Within LDA, Ge₂Sc₂S₅ in P3̄m1 is found to have a calculated band gap of 0.79 eV.
PbSi3C2Ge2 in R3m was studied in PET-OMat-S (machine-learned potential), where its mean atomic volume equals 16.9 Å³/atom.
Ru₂IrCo in P3m1 was studied in PBE, where its mean atomic volume equals 13.4 Å³/atom.
Within PBE+D3(BJ), wurtzite magnesia in P6₃mc is found to have a calculated direct band gap of 3.149 eV. Experiment gives MgO (magnesia, Fm-3m) a band gap of 7.8 eV.
wurtzite zinc(II) oxide in P6₃mc was studied in LDA, where its calculated direct band gap equals 0.731 eV. Experiment gives it a band gap of 3.4 eV (0 K).
HfNbCN in P4/mmm (on the lattice of TiNbCN) was studied in PBE, where its average distance from each atom to its closest neighbor equals 2.184 Å and its mean distance between the hafnium site and the 6 closest atoms equals 2.190 Å.
iridium diphosphide in P2₁/c was studied in LDA (remark: doubtful: it includes the strain energy of another functional's geometry), where its formation enthalpy equals -0.81 eV per atom.
ordered Mo₀.₅W₀.₅O₂ in Pc (on the lattice of HfWO4) was studied in PBE, where its average distance from each atom to its closest neighbor equals 2.051 Å and its mean distance between the molybdenum site and the 7 closest atoms equals 2.137 Å.
Within PBE, hafnium monosilicide in Cmmm (on the lattice of TiSi) is found to have an incompressibility of 244 GPa.
Within PBEsol, niobium phosphide in P6̄m2 (-1.5% biaxial strain in the (0001) plane) is found to have a DOS within ~0.2 eV of E_F of 0.212 states/eV per atom, a Fermi velocity averaged over the Fermi surface of 3.178 10⁵ m/s, a strain energy per atom of 6.686 meV atom⁻¹ and a mean in-plane stress (negative in compression) of -4.468 GPa.
Within PBE, Sm₂Co₁₅Ga₂ in R3̄m is found to have an a-axis length of 8.408 Å and a cell length c of 12.25 Å.
B3N2P in Imm2 was studied in LDA, where its formation enthalpy equals -0.77 eV per atom.
Within r2SCAN, CsCu2Br3 in Cmcm (+1% uniaxial strain along [010], other dimensions held) is found to have an effective mass of electrons of 0.36 m_e.
cadmium gallate in Cc was studied in HSE06@PBE, where its calculated direct band gap equals 2.708 eV. Experimentally, CdGa2O4 (Fd-3m) has a band gap of 3.5 eV (powder, diffuse reflectance).
Within r2SCAN, MgZnO2 in P3m1 is found to have an effective mass of electrons of 0.28 m_e.
MoAl3 in I4/mmm was studied in PET-MAD-S 1.6 (machine-learned potential), where its formation enthalpy equals -0.32 eV per atom.
InGa₃B₂P₆ in P4̄m2 was studied in PET-OMAD-S (machine-learned potential), where its mean atomic volume equals 17.6 Å³/atom.
Within Tersoff (force field), ordered Ge₀.₇Si₀.₃ in R3m (-0.8% biaxial strain in the (10-10) plane) is found to have a mean atomic volume of 21.5 Å³/atom.
Within PBEsol, rock-salt hafnium monoboride in Fm3̄m is found to have a density of 11.43 g/cc, an average distance from each atom to its closest neighbor of 2.396 Å, an a-axis length of 4.791 Å and a mean distance between the boron site and the 6 closest atoms of 2.396 Å. Measurements on it find a density of 12.8 g/cm³ (cubic) and a = 4.62 Å (NaCl type (B1), phase has wide homogeneity range, X-ray diffraction).
CsAgO in I4/mmm (on the lattice of RbAgO) was studied in PBE+D4, where its calculated direct band gap equals 1.360 eV.
Within PBEsol, cubic barium calcium tungstate is found to have a mean atomic volume of 14.7 Å³/atom. Measurements on Ba2CaWO6 (I4/m) find a volume of 14.76 Å³/atom (diffraction).
Pt₂NiGe₂ in Amm2 (at 2.5 GPa) was studied in SevenNet-0 (machine-learned potential), where its mean atomic volume equals 15.2 Å³/atom.
Within non-SCC DFTB (tight binding), silicon dioxide in I4̄m2 (-1.5% biaxial strain in the (100) plane) is found to have a mean atomic volume of 19.6 Å³/atom. When unstrained SiO2 (P3221) is measured, the volume is 12.56 Å³/atom (diffraction).
Within LDA, LaAgSTe in P21/c (+0.8% biaxial strain in the (010) plane) is found to have a strain energy per atom of 1.046 meV atom⁻¹ and a mean in-plane stress (negative in compression) of 0.857 GPa.